| Compound | Space group | experiment | Theory | Remark | Result |
|---|---|---|---|---|---|
| LaIn3 | Pm-3m, no. 221 | formation enthalpy -49.94 kcal/mol (AuCu3 type, 298 K, DTA) | optB86b-vdW | - | energy of formation -0.51 eV per atom |
| wolframite-type MnWO4 | - | - | vdW-DF2 | - | isotropic shear modulus 46.7 GPa; isotropic Young's modulus 123 GPa; isotropic Poisson's ratio 0.320; elastic constant C11 172 GPa; elastic constant C12 70.9 GPa; elastic constant C13 89.3 GPa |
| Fe2VSn | Fm-3m, no. 225 | volume 13.23 Å³/atom (diffraction) | BLYP | - | volume 14.3 Å³ per atom |
| rock-salt MnO | Fm-3m | - | LAK | in its own antiferromagnetic order | net moment 0.00 μB per atom |
| CaMgSiO4 olivine | - | bulk modulus 113 GPa (monticellite, 300 K) | RPBE | - | bulk modulus 90 GPa |
| Co4Nb2O9 | P-3c1, no. 165 | volume 10.96 Å³/atom (diffraction) | PBEsol | - | volume 10.2 Å³ per atom |
| Fe3Al2Si3O12 | Ia-3d, no. 230 | formation enthalpy -5264.7 kJ/mol (almandine, 298 K) | r²SCAN+rVV10 | - | energy of formation -2.61 eV per atom |
| Y5Pb3 | P6_3/mcm, no. 193 | - | r²SCANh | - | net moment 0.00 μB per atom |
| rock-salt RbBr | Fm-3m, no. 225 | C44 3.82 GPa | optB88-vdW | - | elastic constant C33 39.8 GPa; elastic constant C44 3.5 GPa; elastic constant C66 3.5 GPa |
| HfAu | P4/nmm, no. 129 | - | vdW-DF-cx | - | energy of formation -0.58 eV per atom |
| LiYbW2O8 | P2/c, no. 13 | - | B3LYP | - | lattice constant a 4.994 Å; lattice constant b 6.023 Å; lattice constant c 10.955 Å; cell angle β 115.31 degrees |
| NaYbS2 | R-3m, no. 166 | a = 3.895, c = 19.831 Å (rhombohedral alpha-NaFeO2 delafossite, hexagonal setting, X-ray diffraction) | BLYP | - | lattice constant a 4.033 Å; lattice constant c 20.160 Å |